B2 PbTe was studied in LDA, where its cell volume per atom equals 28.8 Å³/atom. In the lab, PbTe (Fm-3m) shows a volume of 29.18 Å³/atom (diffraction).
V2GaSi in P63/mmc was studied in PET-OMAD-S (machine-learned potential), where its cell volume per atom equals 14.7 Å³/atom.
Within r2SCAN, Nb3HfO8 in Pmmm (under uniaxial strain of -2% in the [100] direction) is found to have a cell volume per atom of 11.9 Å³/atom.
Within r²SCAN+D3(BJ), CF2OS in P21/c ((010) biaxial strain, ε = -1.5%) is found to have a cell volume per atom of 15.0 Å³/atom.
Fe2CoCuB4 in Imm2 (under uniaxial strain of -0.8% in the [100] direction) was studied in MACE-MPA-0 (machine-learned potential), where its cell volume per atom equals 7.9 Å³/atom.
Within PBEsol, Ga4BP5 in I-4m2 is found to have a cell volume per atom of 18.2 Å³/atom.
ordered Sn0.5Ge0.5Pb4 in Imm2 was studied in r2SCAN, where its cell volume per atom equals 39.3 Å³/atom.
WSi8 in I4/mmm was studied in SG4, where its cell volume per atom equals 13.6 Å³/atom.